First-principles data

HgSO4 (Pmn21, #31)
functional: r2SCAN+rVV10
cell volume per atom: 12.6 Å³ per atom
measured: volume = 12.65 Å³/atom (diffraction)

VW6O12 (R-3)
functional: DFT (r2SCAN)
D_calc: 9.97 g/cc
energy relative to competing phases: 57 meV per atom
atomisation energy per atom: 6.60 eV/atom

Ni3Co2Fe (Cmmm, #65)
functional: DFT (r2SCAN)
cell volume per atom: 10.8 Å³ per atom

Ir4Rh (I4/m, #87)
functional: DFT (r2SCAN)
calculated E_gap: 0.00 eV

zinc-blende BP (F-43m, #216)
functional: GW (G0W0@r2SCAN)
calculated E_gap: 2.14 eV
measured: band gap = 2.1 eV (indirect)

Be2GeSiN4 (I-42m), temperature: 300, grain: 20
functional: DFT (r2SCAN)
lattice thermal conductivity κ_L in the c direction at 300 K from the phonon BTE with the r2SCAN functional: 82.90 W/mK

zinc-blende CdS (F-43m), temperature: 300
functional: r2SCAN+rVV10
lattice contribution to the thermal conductivity at 300 K, maximized over direction (Boltzmann equation, r2SCAN functional): 12.75 W/mK
mean κ_lat at 300 K with no phonon–isotope scattering (r2SCAN phonon BTE): 13.42 W/mK
Γ_4ph/Γ_total of heat-carrying phonons (r2SCAN+vdW, 300 K): 35 %
phonon mean free path at 50% cumulative lattice thermal conductivity at 300 K (BTE, r2SCAN): 136.7 nm
lattice thermal conductivity along the a axis at 300 K from the Boltzmann transport equation with r2SCAN: 12.75 W/mK
b-axis κ_l at T = 300 K obtained by solving the BTE with the r²SCAN functional: 12.75 W/mK
measured: CdS (greenockite, P63mc): thermal conductivity = 14 W/(m K) (in the basal plane)

NbTiInO6 (P42nm, #102)
functional: Meep, on r2SCAN with the gap of HSE06
ER of the wire-grid polarizer (WGP) at 248 nm: 25.5 dB
wire-grid transmittance T at λ = 248 nm: 42 %

Zn3Au4Mg (Im-3m, #229)
functional: DFT (r2SCAN)
cell volume per atom: 16.0 Å³ per atom

TeSe2 (P-3, #147)
functional: r2SCAN+rVV10
K_0: 22 GPa

NbScO4 (P21, #4), (10-1) surface plane
functional: DFT (r2SCAN)
specific surface energy: 1.00 J/m2

Ni5Na2O10 (C2/m, #12)
functional: r2SCAN+U
calculated minimum direct band gap: 0.83 eV